Simulation summary

Calculations on double perovskite ReMnSr<sub>2</sub>O<sub>6</sub> with r2SCAN meta-GGA yield a calculated band gap of 0.00 eV.
Calculations on Sn<sub>3</sub>Ni<sub>5</sub>Sr in Cmcm with r2SCAN meta-GGA yield a calculated band gap of 0.00 eV.
Calculations on AlKSiS<sub>4</sub> in I-4 with HSEsol yield a calculated band gap of 5.00 eV.
Calculations on zinc blende SrO with HSE06 hybrid DFT yield a calculated band gap of 3.85 eV. Experimentally, SrO (Fm-3m) has a band gap of 5.7 eV.
Calculations on CdSrSb<sub>2</sub> in Imm2 with HSE06 hybrid DFT yield a calculated band gap of 0.23 eV.
Calculations on MgBaSe<sub>2</sub> in R-3m with r2SCANh yield a calculated band gap of 2.74 eV.
With r2SCAN+U, we obtain for NiKF<sub>4</sub> in Cmcm a calculated band gap of 1.42 eV.
With r2SCAN meta-GGA, we obtain for Ce2CoIn8 in P4/mmm, #123 a calculated band gap of 0.00 eV. Experimentally, Ce2CoIn8 (P4/mmm) has a band gap of 0 eV (a metal, no gap).
Calculations on Fe3Ni3Ge2 in P-4m2 with r2SCAN meta-GGA yield a calculated band gap of 0.00 eV.
With DFT (PBE), we obtain for AlScO<sub>3</sub> perovskite a calculated band gap of 4.65 eV.
With HSE06 hybrid DFT, we obtain for WHgO<sub>4</sub> in C2/c a calculated band gap of 3.88 eV.
With HSE06 hybrid DFT, we obtain for MnLiNaO<sub>2</sub> in P3m1 a calculated band gap of 2.94 eV.
Calculations on NiTi<sub>2</sub> in I4/mmm with r2SCAN meta-GGA yield a calculated band gap of 0.00 eV.
Calculations on AlNaS<sub>2</sub> in R-3m with HSE06 hybrid DFT yield a calculated band gap of 3.57 eV.
Calculations on Sc<sub>4</sub>N<sub>2</sub>S<sub>3</sub> in C2/m with DD-r2SCANH yield a calculated band gap of 2.65 eV.
With HSE06 hybrid DFT, we obtain for Hg2O in P3121 a calculated band gap of 0.69 eV.